| Crystal | Space group | System | Method | Remark | Result | measured |
|---|---|---|---|---|---|---|
| Nb2S | P4/nmm | +1% uniaxial strain along [110] | r2SCAN+D3(BJ) | - | computed band gap 0.00 eV | - |
| Al$_5$AsP$_4$ | Imm2 | - | PBEsol | doubtful | static permittivity 10.7 | - |
| FeSb$_2$ (iron antimonide) | I4/mcm | - | HSEsol | - | net moment 0.96 μB/atom | - |
| SbSe$_2$Y$_3$ | Immm | - | r2SCAN | - | volume 25.9 Å³/atom | - |
| LuScTi4Co6 | I4/mmm | - | PBEsol | - | volume 13.6 Å³/atom | - |
| SiSe2 | I-42d | +1.2% biaxial strain in the (001) plane | HSE03 | - | computed band gap 3.23 eV | unstrained SiSe2 (phase not stated): band gap = 2.4 eV |
| Ba$_3$CaSe$_4$ (barium calcium selenide) | P4/mmm | uniaxial strain ε = -4.5% along [110] | r2SCAN | - | lattice constant a 4.525 Å; lattice constant c 13.03 Å; density 4.787 g/cm³; mean distance to the nearest neighbour 3.099 Å; shortest distance from Ba to its first shell of neighbours 3.114 Å; longest distance from Ba to its first shell of neighbours 3.441 Å | - |
| CaPdCuP$_2$ (calcium palladium copper phosphide) | I$\bar{4}$m2 | - | r2SCAN | - | resistivity times mean free path, ρλ (along c) 17.67 10⁻¹⁶ Ω m² | - |
| SrCa$_3$Ge$_4$ (strontium calcium germanide) | Cm | +2% uniaxial deformation along [100], cell otherwise fixed | PBEsol | - | density of states within about 0.2 eV of the Fermi level 0.435 states/eV per atom; energy relative to the unstrained cell 2.969 meV/atom; uniaxial stress, positive in tension 1.801 GPa | - |
| AgCdInSe$_3$ (silver cadmium indium selenide) | Cm | - | r2SCAN | - | lowest optical phonon at the zone centre (negative if imaginary) 26.09 cm⁻¹ | - |
| Mg3Y6Al2In | Immm | - | LDA | - | energy of formation -0.36 eV/atom | - |
| SnTiO3 | P21/m | -2.4% biaxial strain in the (010) plane | HSE06 | - | computed band gap 2.97 eV | unstrained SnTiO3 (R-3): band gap = 1.82 eV (powder, diffuse reflectance) |